DFT results

Zr₄Ti₂AgIn (Pm) by SevenNet-l3i5 (machine-learned potential) => shear modulus (Hill average) 16.46 GPa, Young's modulus (Hill average) 46.71 GPa, highest zone-centre vibration of the computed cell 169.2 cm⁻¹, energy of mixing from Zr6AgIn and Ti6AgIn in the Pm-3 structure 19.63 meV/atom, Poisson's ratio (Hill average) 0.419, longitudinal speed of sound in a polycrystal 4.160 km/s
MoWSe₆ (P4/n) by DFT (PBEsol) (remark: doubtful: it relaxed to a cell whose proportions differ from the given one's by over 8%) => volume 28.1 Å³ per atom
Pd (Fm-3m), +1.5% biaxial strain in the (111) plane, other dimensions held by rMS-RPBEl => resistivity times mean free path, ρλ (in the basal plane) 4.640 10⁻¹⁶ Ω m², resistivity times mean free path, ρλ (along c) 4.081 10⁻¹⁶ Ω m², energy relative to the unstrained cell 8.326 meV/atom, mean in-plane stress, positive in tension 5.660 GPa
Sc₂Pd₃Sn₂ (R3m) by OFR2 => computed band gap 0.00 eV
Au₂CdSiTe₄ (I4̄2m) by PET-MAD-S 1.6 (machine-learned potential) => formation energy -0.15 eV per atom
AgCu2Sn (P4mm) by PET-OMat-S (machine-learned potential) => volume 16.7 Å³ per atom
Ti₂WCu₆ (P6/mmm) by LDA (VWN) => density of states within about 0.2 eV of the Fermi level 0.386 states/eV per atom
MgNiIn (I4mm) by DFT (PBEsol) (remark: without LO-TO splitting) => highest zone-center phonon frequency 292 cm⁻¹
CrSn₂ (P6₂22) by DFT (PBEsol) (remark: not the ground state; without LO-TO splitting) => highest zone-center phonon frequency 190 cm⁻¹
CsCl-type RuAl, uniaxially strained by -4.5% along [111] by DFT (PBEsol) => lowest optical phonon at the zone centre (negative if imaginary) 307.2 cm⁻¹, resistivity from phonons at 300 K (in the basal plane) 6.742 μΩ cm, resistivity from phonons at 300 K (along c) 6.265 μΩ cm, electron-phonon coupling constant λ 0.365, electrons' mean free path at 300 K 8.946 nm [observed: unstrained RuAl (Pm-3m): resistivity = 14.3 μΩ cm (polycrystal, 300 K, van der Pauw)]
wurtzite InAs (P63mc), -1.6% uniaxial strain along [0001] by r2SCAN meta-GGA => energy relative to the unstrained cell 2.339 meV/atom, uniaxial stress, positive in tension -1.643 GPa
In3AlS6 (Cm), +2.4% shear strain between [100] and [010] by HSE06+D3(BJ) (remark: doubtful: the cells may differ in a second way, such as a distortion that only some of them made, so their differences needn't come from the stated change) => computed smallest direct gap 1.869 eV, energy relative to the unstrained cell 0.004 meV/atom, shear stress 0.575 GPa
Ca2HfZrSb3P (Pm) by HSE06 hybrid DFT => computed band gap 0.00 eV
Ga2Al3N5 (R3m), -3.6% biaxial strain in the (0001) plane by HSE06 hybrid DFT => computed smallest direct gap 4.361 eV [observed: Ga2Al3N5 (alloy, P63mc): band gap = 5.0 eV (film, 10 K, band-edge photoluminescence peak)]
LaAuZn2Al (Imm2) by DFT (PBEsol) => bulk modulus 90 GPa
Ti6N (P-31m) by DFT (PBEsol) => bulk modulus 140 GPa
BaSrZn2SiGe (P3m1) by HSE06 hybrid DFT => volume 26.0 Å³ per atom
LaPdZnGa₂ (F222) by HSE06 hybrid DFT => volume 19.8 Å³ per atom
RbInO2 (R3m) by HSE06 hybrid DFT => computed band gap 3.66 eV
InAl2B2As5 (R3m), +2.25% shear strain between [11-20] and [0001] by PET-OMat-S (machine-learned potential) (remark: without LO-TO splitting) => highest zone-center phonon frequency 613 cm⁻¹
HfSn2 (I4/mmm), on the lattice of NbSn2 by r2SCAN+rVV10+SOC => computed band gap 0.00 eV
FeNiZn2 (P4/mmm) by vdW-DF => density of states within about 0.2 eV of the Fermi level 0.545 states/eV per atom, mean Fermi velocity 4.136 10⁵ m/s, spin polarisation near the Fermi level -39.70 %, largest spin moment on one atom 2.505 μB
BaPdGeSi₂ (I4mm) by r2SCAN meta-GGA => lattice constant a 4.452 Å, lattice constant c 10.41 Å, density 5.994 g/cm³, mean distance to the nearest neighbour 2.671 Å
Ti₂InN (R3̄m) by rev-vdW-DF2 => volume 14.6 Å³ per atom